Simulation summary

With GLLB-SC, we obtain for Ga5InN6 in #8 (+1% uniaxial strain along [001]) an electron effective mass of 0.16 m₀.
Calculations on Al2GaN4Sc in #156 with PET-OMat-S (machine-learned potential) yield a lowest zone-centre optic mode frequency (negative when imaginary) of 96.09 cm-1.
With PBEsol, we obtain for a sheet of W3S4Se2 (+1.5% uniaxial strain along a shortest lattice vector) a unit cell dimension a of 3.236 Å, a b of 16.50 Å, a mean nearest-neighbour distance of 2.422 Å, a thickness excluding van der Waals radii of 3.290 Å, a distance from tungsten to the closest atom in its first coordination shell of 2.385 Å and a distance from W to its farthest first-shell neighbor of 2.529 Å.
With GW (G0W0 from PBE), we obtain for thallium lead iodide in #221 a computed energy band gap of 1.94 eV. As measured, TlPbI3 (Cmcm) has a band gap of 2.3 eV (indirect).
Calculations on WFe in Cmmm with PBE+rVV10L (remark: doubtful: it includes the strain energy of another functional's geometry) yield a ΔEf of 0.15 eV atom⁻¹.
Calculations on CuH in P63mc (+2% biaxial strain in the (10-10) plane) with GW (G0W0 from PBEsol) yield a computed energy band gap of 0.84 eV.
With LDA, we obtain for Ga2Al3P3As2 in Cm (-1.5% biaxial strain in the (100) plane) a harmonic average of the effective mass of holes over crystal directions of 0.250 m₀, an E(ε) − E(0) of 5.145 meV per atom and an average of the two in-plane principal stresses (tension taken as positive) of -2.659 GPa.
Calculations on AlAs5Ga7P3 in #8 with r²SCAN+D3(BJ) yield an electron effective mass of 0.12 m₀.
With PET-MAD-S 1.6 (machine-learned potential), we obtain for CaCdF4 in #65 (remark: without LO-TO splitting) a highest optical phonon frequency at Γ of 451 cm-1.
With HSE03, we obtain for InNi2O6Sb in #146 a computed energy band gap of 2.32 eV.
Calculations on ordered Hg0.5Zn0.5S in #160 with Stillinger-Weber (force field) yield a lowest zone-centre optic mode frequency (negative when imaginary) of 74.75 cm-1.
Calculations on CHfN2Ti2 in #71 with PBE yield a unit cell dimension a of 3.096 Å, a b of 4.434 Å, a c of 9.263 Å, a ρ of 8.208 g/cm^3, a mean nearest-neighbour distance of 2.179 Å and a distance from titanium to the closest atom in its first coordination shell of 2.164 Å.
Calculations on cubic germanium telluride in #225 with r2SCAN yield a VRH shear modulus G of 45.84 GPa, a Young's modulus (Voigt–Reuss–Hill average) of 106.6 GPa, an elastic constant C11 of 161.4 GPa, an elastic constant C12 of -1.75 GPa and an elastic constant C44 of 30.53 GPa. In the lab, GeTe (R3m) shows a shear modulus of 20 GPa (resonant ultrasound spectroscopy at room temperature) and a Young's modulus of 50.9 GPa (resonant ultrasound spectroscopy at room temperature).
With PBEsol, we obtain for a sheet of SnSSe (+3% biaxial strain in its plane) a mean nearest-neighbour distance of 2.654 Å, a thickness excluding van der Waals radii of 2.982 Å, a distance from selenium to the closest atom in its first coordination shell of 2.711 Å and a distance from Se to its farthest first-shell neighbor of 2.711 Å.
Calculations on AlGa2Sb3 in #156 with PBEsol yield a computed energy band gap of 0.23 eV.
Calculations on Cu2GePSb in #99 (on the lattice of Cu2GePAs) with revPBE yield an electronic DOS in a window of about ±0.2 eV centered on the Fermi energy of 0.316 states/eV per atom.